Calculated properties

formula  symmetry  method  remark  result  experimental value
LiCa4Ni  C2/c  r²SCAN+rVV10  the magnetic order is undecided  largest atomic magnetic moment 0.23 μ_B; magnetisation μ0M 0.01 T; magnitude of the spin polarization at the Fermi level 2 %; energy advantage of parallel spin alignment over the best alternative arrangement 0.0 meV per magnetic atom  -
U3Ni3Bi4  I-43d  DFT (r2SCAN)  the magnetic order is undecided  largest atomic magnetic moment 2.21 μ_B; magnetisation μ0M 0.00 T  -
MoZn6  Fm-3m  DFT (r2SCAN)  -  largest atomic magnetic moment 0.15 μ_B; magnetisation μ0M 0.02 T; magnitude of the spin polarization at the Fermi level 72 %; energy advantage of parallel spin alignment over the best alternative arrangement 4 meV per magnetic atom  -
Ba3GaO5  I4/mcm  DFT (r2SCAN)  -  largest atomic magnetic moment 0.51 μ_B; magnetisation μ0M 0.08 T; magnitude of the spin polarization at the Fermi level 100 %; energy advantage of parallel spin alignment over the best alternative arrangement 31 meV per magnetic atom  -
Zr2CoP  P2_1/m  r²SCAN+rVV10  -  largest atomic magnetic moment 0.79 μ_B; magnetisation μ0M 0.00 T; magnitude of the spin polarization at the Fermi level 0.00 %; energy advantage of parallel spin alignment over the best alternative arrangement -10 meV per magnetic atom  -
LuNi5  P6/mmm  DFT (r2SCAN)  -  largest atomic magnetic moment 0.52 μ_B; magnetisation μ0M 0.29 T; magnitude of the spin polarization at the Fermi level 52 %; energy advantage of parallel spin alignment over the best alternative arrangement 26 meV per magnetic atom  -
Bi16Sn15WO56  P-1  DFT (r2SCAN)  the magnetic order is undecided  largest atomic magnetic moment 0.81 μ_B; magnetisation μ0M 0.02 T  -
Sr3AlO  P4/mmm  DFT (r2SCAN)  -  largest atomic magnetic moment 0.31 μ_B; magnetisation μ0M 0.00 T; magnitude of the spin polarization at the Fermi level 0.00 %; energy advantage of parallel spin alignment over the best alternative arrangement -5 meV per magnetic atom  -
Tc2FeSi  Fm-3m  DFT (r2SCAN)  -  largest atomic magnetic moment 2.64 μ_B; magnetisation μ0M 0.00 T; magnitude of the spin polarization at the Fermi level 0.00 %; energy advantage of parallel spin alignment over the best alternative arrangement -17 meV per magnetic atom  -
Hg8Zn3CoSe12  P1  r²SCAN+rVV10  -  largest atomic magnetic moment 2.33 μ_B; magnetisation μ0M 0.00 T; energy advantage of parallel spin alignment over the best alternative arrangement -11 meV per magnetic atom  -
La8HoCu7O24  Pm-3m  r²SCAN+U  4f moments left out  largest atomic magnetic moment 0.79 μ_B; magnetisation μ0M 0.04 T; magnitude of the spin polarization at the Fermi level 21 %  -
monoclinic CuMnO2  -  r²SCAN+U  -  largest atomic magnetic moment 3.39 μ_B; magnetisation μ0M 0.00 T; energy advantage of parallel spin alignment over the best alternative arrangement -26 meV per magnetic atom  ordered moment 3.03 μB (for Mn, roughly, at 4 K, by neutron diffraction, on a powder)
Na4Mn2Si3O10  C2/c  r²SCAN+U  the magnetic order is undecided  largest atomic magnetic moment 4.19 μ_B; magnetisation μ0M 0.48 T; energy advantage of parallel spin alignment over the best alternative arrangement -1 meV per magnetic atom  -
Pt5Au4  P-3m1  r²SCAN+rVV10  the magnetic order is undecided  largest atomic magnetic moment 0.34 μ_B; magnetisation μ0M 0.10 T; magnitude of the spin polarization at the Fermi level 18 %; energy advantage of parallel spin alignment over the best alternative arrangement 1 meV per magnetic atom  -
wolframite-type MnMoO4  P2/c  DFT (r2SCAN)  -  largest atomic magnetic moment 3.96 μ_B; magnetisation μ0M 0.00 T; energy advantage of parallel spin alignment over the best alternative arrangement -35 meV per magnetic atom  -
FeBe3Cd4Sn8P16  I-4  DFT (r2SCAN)  -  largest atomic magnetic moment 3.02 μ_B; magnetisation μ0M 0.00 T; energy advantage of parallel spin alignment over the best alternative arrangement -21 meV per magnetic atom  -